Formula & Space group & System & Functional & Result & expt. \\
\hline
BiSbOS2 & Cmme, orthorhombic & substitutional arsenic impurity at the sulfur site (4-fold site), site fraction 1/12 & r²SCAN+D3(BJ) & lattice constant a 5.491 Å; lattice constant b 5.495 Å; lattice constant c 13.78 Å; mean distance from the doped site to its 4 nearest neighbours 2.794 Å; change in volume per atom 0.575 % & - \\
In2Ga3N5 & I-4m2 & As substituting for N (site 2 of 3), 1 in 25 & DFT-r2SCAN & lattice constant a 3.336 Å; lattice constant c 23.90 Å; mean distance from the doped site to its 4 nearest neighbours 2.382 Å; change in volume per atom 2.739 % & - \\
SnPd2Y & Fm-3m, cubic & - & DFT-r2SCAN & lattice constant a 6.752 Å; density 9.075 g/cm³; mean distance to the nearest neighbour 2.924 Å; shortest distance between two atoms 2.924 Å & a = 6.716 Å (polycrystal, powder X-ray diffraction) \\
MoTaSi2C4 & P3m1, trigonal & substitutional tungsten impurity at the molybdenum site, site fraction 1/4 & DFT-r2SCAN & lattice constant a 3.147 Å; lattice constant c 11.03 Å; mean distance from the doped site to its 4 nearest neighbours 2.055 Å; change in volume per atom -0.052 % & - \\